DFT results

[r²SCAN+D3(BJ)] ordered ScIn0.5Ga0.5O3 (Cm, #8), nitrogen-for-oxygen substitution (N_O) (next to 1 Ga), sublattice concentration 1/18 (remark: doubtful: this method may have relaxed the cell to another structure than the given one): substitution energy E_sub = 5.1 eV
[PET-OMAD-S (machine-learned potential)] Zr2TiNb3 (P-6m2): bulk modulus = 126 GPa
[PBE+D3(BJ)] Zn6SSe4Te (P3m1, #156), neutral native zinc interstitial (Zn_i), 36 atoms/cell: calculated energy separation between the highest filled and lowest empty states = 0.409 eV
[rigid-ion Morse (force field)] TiO2 (P3_221, #154): volume per atom = 19 Å^3/atom [observed: TiO2 (P42/mnm): volume = 10.41 Å³/atom (diffraction)]
[DFT (LDA)] MgO (Fm-3m), (110) surface, 8.9 Å film (remark: doubtful: it includes the strain energy of another functional's geometry): surface energy per unit area = 2.5 J/m² [observed: MgO (Fm-3m): surface energy = 1.2 J/m² (experimental)]
[DFT (LDA)] ordered Hf0.5Zr0.5O2 (P-4m2, #115), with +2.4% equibiaxial strain applied parallel to (001): cell length a = 3.632 Å, c-axis length = 5.059 Å
[DFT-PBEsol] Ga4Sb3P (P-43m): average DOS within approximately ±0.4 eV of the Fermi level = 0.043 states/eV per atom
[DFT-PBEsol] VW (Cmmm, #65), (010)-oriented surface, t_film = 4.4 Å: electron work function = 4.8 eV